PdCoSi₄ (No. 166), at a pressure of 1.5 GPa / optB88-vdW / mean atomic volume: 14.4 A^3/atom
LiBaBi (No. 189) / PBE+D3 / mean atomic volume: 34.0 A^3/atom
Ge₂SiN₄ (No. 11), uniaxially strained by +1% along [001] / PBE / mean atomic volume: 12.0 A^3/atom
HfZrW₂Mo₂ (No. 44), at a pressure of 3 GPa / r²SCAN / mean atomic volume: 18.0 A^3/atom
ordered Hg₀.₅Zn₀.₅Te (No. 156), +0.75% equibiaxial strain in (0001) / PBE / mean atomic volume: 33.5 A^3/atom
ordered Sn₀.₇₅Ge₀.₂₅O₂ (No. 12), +4.5% equibiaxial strain in (010) / rigid-ion Morse (force field) / mean atomic volume: 12.0 A^3/atom
Cd2SSe (R3m) / MACE-MPA-0+D3(BJ) (machine-learned potential) / mean atomic volume: 27.1 A^3/atom
InGa₂AlO₆ (No. 8), +1.6% equibiaxial strain in (001) / PBEsol / mean atomic volume: 11.5 A^3/atom
NbMoN₂ (No. 164), uniaxially strained by -1% along [0001] / PET-OMAD-S (machine-learned potential) / mean atomic volume: 10.2 A^3/atom
Ga3Al2P5 (Cm), -1% uniaxial strain along [100] / LDA / mean atomic volume: 19.7 A^3/atom
Sb₄P₃I₃ (No. 6), at a pressure of 3 GPa / PBEsol / mean atomic volume: 26.3 A^3/atom
Cd₅ZnO₆ (No. 164), at a pressure of 10 GPa / r²SCAN / mean atomic volume: 11.9 A^3/atom
ZrSi₃O₈ (No. 160) / revPBE / mean atomic volume: 20.6 A^3/atom
Ga₃PBiSb (No. 8) / PBEsol / mean atomic volume: 26.3 A^3/atom
Pb₃C₂Ge (No. 156), uniaxially strained by +4.5% along [0001] / PBEsol / mean atomic volume: 22.6 A^3/atom
NbW₂Si₆ (No. 69) / CHGNet 0.3.0 (machine-learned potential) / mean atomic volume: 14.1 A^3/atom
LiNbO₃ (No. 33), +1.2% equibiaxial strain in (001) / PBEsol / mean atomic volume: 10.7 A^3/atom; vs experiment: unstrained LiNbO3 (R3c): volume 10.61 Å³/atom (293 K, diffraction)
ordered Sc₀.₇₅Al₀.₂₅N (No. 47) / MACE-MPA-0 (machine-learned potential) / mean atomic volume: 10.8 A^3/atom
Cd₂ZnS₂Se (No. 119), +0.5% equibiaxial strain in (001) / Stillinger-Weber (force field) / mean atomic volume: 24.0 A^3/atom
YSc₇N₈ (No. 10), -4.5% equibiaxial strain in (001) / PBEsol / mean atomic volume: 10.7 A^3/atom
In₆AlP₄As₃ (No. 160), uniaxially strained by -0.5% along [0001] / PBEsol / mean atomic volume: 25.7 A^3/atom
corundum-type In₂S₃ / r²SCAN / mean atomic volume: 22.3 A^3/atom; vs experiment: volume 21.83 Å³/atom (diffraction)
Hf2Ti2VN5 (C2/m), -1% biaxial strain in the (001) plane / MACE-MPA-0 (machine-learned potential) / mean atomic volume: 10.3 A^3/atom
MnVSi₂ (No. 4), uniaxially strained by -2.4% along [010] / MACE-MPA-0 (machine-learned potential) / mean atomic volume: 12.4 A^3/atom